According to DFT-PBEsol, orthorhombic AgTi in Pmma, no. 51 (biaxially strained by +1.2% in the (010) plane) has a D(E) averaged from about 0.2 eV below to about 0.2 eV above EF of 1.234 states/eV per atom, a mean carrier speed at the Fermi energy of 2.970 10⁵ m/s, a near-EF spin polarization of -4.52 %, a maximum site-projected spin moment of 0.125 μB and a mean biaxial stress (tension positive) of 2.326 GPa.

According to DFT-PBEsol, tetragonal SnSe₂ in I4̄2d, no. 122 ([110] axis strained uniaxially by -4.5%) (remark: doubtful: it relaxed to a cell whose proportions differ from the given one's by over 8%) has a wavenumber of the lowest-lying optical phonon at the Brillouin zone centre (negative if imaginary) of 21.38 1/cm.

At the MS0 level, monoclinic In₂Te₅ in C2/m, no. 12 shows a harmonic average of the effective mass of holes over crystal directions of 0.297 mₑ.

According to DFT-PBEsol, tetragonal In₂MnSc₃ in P4/mmm, no. 123 has a calculated Eg of 0.00 eV.

According to MACE-MPA-0 (machine-learned potential), trigonal CuTiB in P3̄m1, no. 164 has a C44 of 57.44 GPa, a polycrystalline Poisson's ratio ν (Hill average) of 0.294, a polycrystalline P-wave velocity of 6.295 km s⁻¹, a transverse wave speed cT in a polycrystalline solid of 3.398 km s⁻¹ and a Debye temperature from elastic constants of 500.0 K.

According to MACE-MPA-0 (machine-learned potential), cubic AuNa₃O in Pm3̄m, no. 221 has a formation enthalpy of -0.88 eV/atom.

According to HISS, monoclinic InSbSe₃ in Cm, no. 8 has a calculated Eg of 0.84 eV. Experimentally, InSbSe3 (Pnma) has a band gap of 0.92 eV (optical measurement).

According to PET-MAD-S 1.6 (machine-learned potential), monoclinic Nb₇Ta₂ in C2/m, no. 12 (biaxially strained by +2% in the (100) plane) has a wavenumber of the lowest-lying optical phonon at the Brillouin zone centre (negative if imaginary) of 73.79 1/cm.

According to SOGGA, rhombohedral V₃ScO₆ in R3, no. 146 has a formation enthalpy of -2.57 eV/atom.

At the PET-OMat-S (machine-learned potential) level, orthorhombic Ru₂W₂NbTa₃ in Pmm2, no. 25 shows a formation enthalpy of -0.25 eV/atom.

According to CAM-B3LYP, CuAu-ordered InAgS₂ has a calculated smallest valence-to-conduction band gap at the same k-point of 4.073 eV. Experimentally, InAgS2 (chalcopyrite, I-42d) has a band gap of 1.91 eV (300 K, direct, unpolarised light, photoconductivity).

At the DFT-PBEsol level, rhombohedral Ga₅N₂Sb₃ in R3m, no. 160 shows a wavenumber of the lowest-lying optical phonon at the Brillouin zone centre (negative if imaginary) of 29.48 1/cm.

According to DFT-HSE06, KNaCu2Se2 in P-3m1 (-3% biaxial strain in the (0001) plane) has a wavenumber of the lowest-lying optical phonon at the Brillouin zone centre (negative if imaginary) of 49.86 1/cm.

At the optB88-vdW level, tetragonal NbTi₃CN₃ in P4/mmm, no. 123 shows a calculated Eg of 0.00 eV.

At the DFT-HSE06 level, tetragonal CdMgK₂As₂ in P4̄m2, no. 115 shows a calculated smallest valence-to-conduction band gap at the same k-point of 1.311 eV.

According to LAK, tetragonal In₂Pd₃ in I4/mmm, no. 139 has a D(E) averaged from about 0.2 eV below to about 0.2 eV above EF of 0.321 states/eV per atom.

At the DFT-PBEsol level, monoclinic Ga₂Cs₂As₂O in C2/m, no. 12 (remark: without LO-TO splitting) shows a highest optical phonon frequency at Γ of 617 1/cm.

According to HISS, rhombohedral Ti₂GeC in R3m, no. 160 has a calculated Eg of 0.00 eV. In the lab, Ti2GeC (P63/mmc) shows a band gap of 0 eV (a metal, no gap).

At the DFT-r2SCAN level, trigonal Cd₄Zn₂SeTe₅ in P3m1, no. 156 shows a harmonic average of the effective mass of holes over crystal directions of 0.245 mₑ.

At the WC level, PbCl2F in I4/mmm (remark: doubtful: it includes the strain energy of another functional's geometry) shows an energy relative to the composition-weighted average of PbF₃ and PbCl₃ in their Fm3̄m forms of -5.641 meV/atom.

According to DFT-PBEsol, trigonal LaLiSTe in P3m1, no. 156 has a harmonic average of the effective mass of holes over crystal directions of 0.527 mₑ, an arithmetic mean of the Voigt and Reuss shear moduli of 14.18 GPa, a VRH-averaged elastic modulus E of 37.68 GPa, a C11 of 74.91 GPa and a C12 of 28.64 GPa.

At the DFT-r2SCAN level, tetragonal Rh₃V₂Mg in P4/mmm, no. 123 shows a D(E) averaged from about 0.2 eV below to about 0.2 eV above EF of 0.750 states/eV per atom, a near-EF spin polarization of 20.36 %, a maximum site-projected spin moment of 1.024 μB, a polarization-averaged intraband plasma energy of 4.838 eV, an ab-plane unscreened plasma frequency of 4.747 eV and a c-axis Drude plasma frequency of 5.016 eV.

According to HISS, monoclinic SnHgAg₂TeSe₃ in Cm, no. 8 has a calculated Eg of 0.58 eV.

According to DFT (LDA), Li4SO3H4 in Pm has an average electron effective mass of 0.52 mₑ.